{"compound": "C3H5N9", "space_group": "P-1", "system": "+1.5% biaxial strain in the (001) plane", "method": "r2SCAN+D3(BJ)-ATM", "hole mass (harmonic mean over directions) [m_e]": 5.540, "energy relative to the unstrained cell [meV/atom]": 0.537, "mean in-plane stress, positive in tension [GPa]": 0.557}
{"compound": "NiPt4RuSi4", "space_group": "#38", "method": "PET-OMat-S (machine-learned potential)", "volume [Å³ per atom]": 14}
{"compound": "ZrSc2MgO6", "space_group": "#146", "method": "SCAN", "remark": "doubtful", "hole mass (harmonic mean over directions) [m_e]": 2.921}
{"compound": "ScYO4", "space_group": "#8", "system": "(001) in-plane biaxial strain of +1%", "method": "HSE06 hybrid DFT", "longest distance from O to its first shell of neighbours [Å]": 2.260, "strain normal to the (001) plane [%]": -0.994}
{"compound": "Al2Ga4Ca3", "space_group": "#12", "method": "SOGGA11", "density of states within about 0.2 eV of the Fermi level [states/eV per atom]": 0.382}
{"compound": "Pb4H6Cl10Si4", "space_group": "#2", "system": "-1.2% strain applied along the [100] axis", "method": "rVV10", "volume [Å³ per atom]": 25}
{"compound": "CdMg7", "space_group": "#187", "method": "DFT (PBEsol)", "calculated band gap [eV]": 0.0}
{"compound": "rutile VO2", "space_group": "P42/mnm", "system": "+4.5% shear strain between [001] and [100]", "method": "PBEsol+U", "remark": "doubtful: the cells may be in different spin or electronic states, so their differences needn't come from the stated change", "largest spin moment on one atom [μB]": 0.925, "energy relative to the unstrained cell [meV/atom]": -8.342}
{"compound": "chalcopyrite-type zinc tin antimonide", "system": "-1.5% strain applied along the [100] axis", "measured": "unstrained ZnSnSb2 (I-42d): band gap = 0.4 eV", "method": "HSE06 hybrid DFT", "calculated band gap [eV]": 0.4}
{"compound": "PtP", "space_group": "R-3m", "system": "-1.5% biaxial strain in the (0001) plane", "method": "SCAN", "density of states within about 0.2 eV of the Fermi level [states/eV per atom]": 0.533, "mean Fermi velocity [10⁵ m/s]": 5.905}
{"compound": "CrMn2GeS6", "space_group": "#146", "system": "+1.5% strain applied along the [0001] axis", "method": "optB88-vdW", "density of states within about 0.2 eV of the Fermi level [states/eV per atom]": 0.476, "spin polarisation near the Fermi level [%]": -89.05, "largest spin moment on one atom [μB]": 2.561}
{"compound": "CsNaMg2P2", "space_group": "P4mm", "method": "MACE-MPA-0 (machine-learned potential)", "volume [Å³ per atom]": 28}
{"compound": "samarium nickel oxide (SmNiO3)", "space_group": "#221", "system": "initially P4/mmm", "method": "SCAN", "magnetic moment [μB per atom]": 1.2}
{"compound": "Al2PtRh2IrMn2", "space_group": "#115", "system": "ordering with P-4m2 symmetry, 33% of pairs unlike", "method": "r2SCAN meta-GGA", "density of states within about 0.4 eV of the Fermi level [states/eV per atom]": 0.224, "spin polarisation near the Fermi level [%]": 51.77, "largest spin moment on one atom [μB]": 3.919, "energy relative to the P-4m2 order with 100% unlike pairs [meV/atom]": 16.46}
{"compound": "SrZnSSe", "space_group": "R3m", "method": "SCAN+rVV10", "formation energy [eV per atom]": -1.4}
{"compound": "C4H12F4O2Se2Sn2", "space_group": "#2", "system": "under 2 GPa pressure", "method": "r2SCAN+D3(BJ)-ATM", "calculated smallest direct gap [eV]": 4.097}
{"compound": "SnTa2ZrSe8", "space_group": "#10", "system": "-1% strain applied along the [010] axis", "method": "HSE06 hybrid DFT", "calculated band gap [eV]": 0.0}
{"compound": "Ti3YN4", "space_group": "#194", "method": "DFT-LDA", "density of states within about 0.4 eV of the Fermi level [states/eV per atom]": 0.367}
{"compound": "PbTe", "space_group": "P63/mmc", "measured": "PbTe (Fm-3m): shear modulus = 22.6 GPa; PbTe (rock salt, Fm-3m): Young's modulus = 54.1 GPa (ultrasonic sound velocity)", "method": "DFT (PBEsol)", "shear modulus (Hill average) [GPa]": 20.62, "Young's modulus (Hill average) [GPa]": 53.32, "elastic constant C11 [GPa]": 55.05, "elastic constant C12 [GPa]": 30.27, "elastic constant C13 [GPa]": 36.80, "elastic constant C33 [GPa]": 76.66}
{"compound": "ZnAl2B6", "space_group": "P6/mmm", "system": "P6/mmm order with 50% unlike pairs", "method": "r2SCAN meta-GGA", "lattice constant a [Å]": 5.220, "lattice constant c [Å]": 3.288, "density [g/cm³]": 3.942, "mean distance to the nearest neighbour [Å]": 1.941}
{"compound": "LaAsO3", "space_group": "#160", "method": "PBEsol0+SOC", "elastic constant C33 [GPa]": 35.03, "elastic constant C44 [GPa]": 13.91, "Poisson's ratio (Hill average)": 0.388, "longitudinal speed of sound in a polycrystal [km/s]": 4.055, "transverse speed of sound in a polycrystal [km/s]": 1.737, "elastic Debye temperature [K]": 216.3}
{"compound": "Ta2VScO8", "space_group": "#3", "system": "+3% biaxial strain in (001), no Poisson relaxation", "method": "r2SCAN meta-GGA", "magnetic moment [μB per atom]": 0.2}
{"compound": "TaNb3Fe8", "space_group": "R3m", "system": "spins ferromagnetic", "method": "DFT (PBEsol)", "magnetic moment [μB per atom]": 0.6}
{"compound": "HgMgTe2", "space_group": "#31", "system": "-0.75% strain applied along the [010] axis", "method": "DFT (PBEsol)", "electron effective mass [electron masses]": 0.07}